First-principles data

CuAlSe2 (P42/m), neutral Al vacancy, 32-atom cell; PBEsol (remark: doubtful: the cell, or its vacuum, may be too small for this result); computed largest energy gap near the Fermi level 1.535 eV [measured: undoped CuAlSe2 (I-42d): band gap 2.67 eV (295 K)]
Mg2SrN2 (P4mm), Si(N) (site 2 of 2), 1 in every 16 substituted; PBEsol; computed largest energy gap near the Fermi level 0.438 eV; computed E_LUMO − E_HOMO 0.068 eV
SiC (P3m1); GW (G0W0@HSE06); computed largest energy gap near the Fermi level 2.789 eV; computed E_LUMO − E_HOMO 2.789 eV [measured: SiC (phase not stated): band gap 2.3 eV (298 K, one of two polymorphs)]
GaAl7N8 (Fmm2), neutral N vacancy (site 2 of 5), 64-atom cell; HSE06; computed largest energy gap near the Fermi level 2.250 eV; computed E_LUMO − E_HOMO 1.429 eV; total magnetization of the cell 1 μ_B; highest spin moment of any atom 0.081 μ_B
cubic SnBaO3 (Pm-3m), Cu(i)⁰, 40-atom supercell; PBEsol; computed largest energy gap near the Fermi level 0.772 eV; computed E_LUMO − E_HOMO 0.000 eV [measured: undoped SnBaO3 (perovskite, Pm-3m): band gap 3.1 eV]
wurtzite InN (P63mc), Co substituting for In, 1 in 18; HSE06; computed largest energy gap near the Fermi level 0.747 eV; computed E_LUMO − E_HOMO 0.747 eV; total magnetization of the cell 4 μ_B; highest spin moment of any atom 2.942 μ_B [measured: undoped InN (P63mc): band gap 0.7 eV (photoluminescence)]
TiS2I2 (C2/m); HSE06+D3; computed largest energy gap near the Fermi level 1.694 eV; computed E_LUMO − E_HOMO 1.694 eV
Cd11Sr2C13N26 (P-1), closely spaced impurity pair; r2SCAN; computed largest energy gap near the Fermi level 2.833 eV; computed E_LUMO − E_HOMO 2.833 eV
BaLiP (P-6m2), Sc(Ba), 1 in every 8 substituted; HISS; computed largest energy gap near the Fermi level 1.230 eV; computed E_LUMO − E_HOMO 0.000 eV; total magnetization of the cell 1 μ_B; highest spin moment of any atom 0.382 μ_B
chalcopyrite GaCuTe2; HSE06; computed largest energy gap near the Fermi level 1.400 eV; computed E_LUMO − E_HOMO 1.400 eV [measured: band gap 1.23 eV (chalcopyrite)]
BaPb2C2O6F2 (R-3m), Cu substituting for Pb, 1 in 8; r²SCAN+D3(BJ); computed largest energy gap near the Fermi level 2.809 eV; computed E_LUMO − E_HOMO 1.346 eV
3R-CuYO2, Sb(Cu), 1 in every 7 substituted; HSE06; computed largest energy gap near the Fermi level 1.277 eV; computed E_LUMO − E_HOMO 1.212 eV; total magnetization of the cell 2 μ_B [measured: undoped CuYO2 (phase not stated): optical gap 3.5 eV]